crystal  space group  system  functional  remark  computed minimum direct energy gap [eV]  expt.
GaAl$_{2}$N$_{3}$  P3m1, No. 156  +1% biaxial strain in the (0001) plane, other dimensions held  HSE06@PBE  -  3.962  GaAl2N3 (alloy, P63mc): band gap 4.87 eV (film, optical transmittance and reflectance)
BiSbSe$_{3}$  Cc, No. 9  +2% biaxial strain in the (100) plane, other dimensions held  HSE06@PBE  -  1.637  -
ordered W$_{0.5}$Mo$_{0.5}$O$_{3}$  P4/nmm, No. 129  at 10 GPa  HSE06@PBE  -  1.829  -
layered perovskite distrontium titanate  -  +1.5% biaxial strain in the (100) plane, other dimensions held  B3LYP  -  3.932  -
In$_{3}$Ga$_{2}$P$_{3}$As$_{2}$  Imm2, No. 44  -  HSE06  -  1.223  -
ordered Sn$_{0.4}$Si$_{0.6}$  C2/m, No. 12  +1.2% shear strain between [001] and [010]  HSE06@PBE  -  0.821  -
YAlN$_{2}$  P3m1, No. 156  -  PW91  -  2.475  -
B$_{2}$NP  P$\bar{6}$m2, No. 187  at 4 GPa  PBE+D3(BJ)  -  0.379  -
NaNbS$_{2}$  P6$_{3}$/mmc, No. 194  +3% biaxial strain in the (11-20) plane  HSE06@PBE  -  1.669  -
CaCo$_{2}$O$_{4}$  Pnma, No. 62  -0.5% uniaxial strain along [100]  HSE06  -  3.489  -
ordered ZnS$_{0.5}$Se$_{0.5}$  P3m1, No. 156  -  SCAN  -  1.861  -
SrCaTi$_{2}$O$_{6}$  Fm$\bar{3}$m, No. 225  -  r2SCAN  -  2.292  -
trigonal Se  P3121  -  PBE  -  1.185  smallest direct gap 1.95 eV (at an unstated temperature)
BaSrAs$_{4}$O$_{12}$  P2/m, No. 10  on the lattice of BaSrSb4O12  PBE+D3  -  1.135  -
Sb2Te3  Pnma  -1.2% uniaxial strain along [001]  HSE06@PBE  -  0.739  -
platinous sulfide  P4$_{2}$/mmc, No. 131  +1% biaxial strain in the (100) plane  PBE  -  0.324  unstrained PtS (P42/mmc): band gap 0.64 eV (thermal gap)
Ga$_{2}$AlPAs$_{2}$  P3m1, No. 156  -1.2% uniaxial strain along [0001]  PBE0@PBE  -  2.208  -
lead(II) titanate  R3m, No. 160  on the lattice of BaTiO3  GW (G0W0@PBE)  -  4.139  -
gallium mononitride  P6$_{3}$/mmc, No. 194  started as P63/mmc  GW (G0W0@PBEsol)  -  2.096  GaN (2H, P63mc): band gap 3.4 eV
Sc$_{2}$AlN$_{3}$  P$\bar{3}$m1, No. 164  -1% uniaxial strain along [11-20]  HSE06  -  2.374  -
ordered Sc$_{0.5}$Al$_{0.5}$N  P3m1, No. 156  -  GW (G0W0@PBE)  -  4.328  -
ordered In$_{0.75}$Al$_{0.25}$As  P3m1, No. 156  -  PBEsol  doubtful: the gap is so narrow that the bands may be crossed or inverted  0.048  -
In$_{2}$AlPAs$_{2}$  Cm, No. 8  at 4.5 GPa  LDA  -  1.000  -
MgZnAl$_{4}$Se$_{8}$  F$\bar{4}$3m, No. 216  -  HSE06@PBE  -  2.587  -
HfZrO4  P-4m2  +3.38% shear strain between [110] and [001]  AM05  -  4.261  -
NaInTe$_{2}$  I4/mcm, No. 140  at 1 GPa  PBE0  -  2.135  -
zinc-blende CuCl  F-43m  started as R3m  PBE+U  -  1.691  band gap 3.31 eV
Ti$_{3}$Pt$_{3}$Ge$_{2}$Si  P3m1, No. 156  -  PBE  -  1.327  -
Sn3SO6  Cmcm  -  LDA  -  2.503  -
yttrium orthotantalate  Cmmm, No. 65  -  PBEsol  -  2.700  YTaO4 (C2/c): band gap 5.0 eV (transmittance)
tetragonal SiS2  I-42d  -0.8% biaxial strain in the (001) plane  GW (G0W0@PBE)  -  4.682  -
potassium aluminium molybdate  P$\bar{3}$m1, No. 164  -1.2% biaxial strain in the (0001) plane  HSE06@PBE  -  5.681  -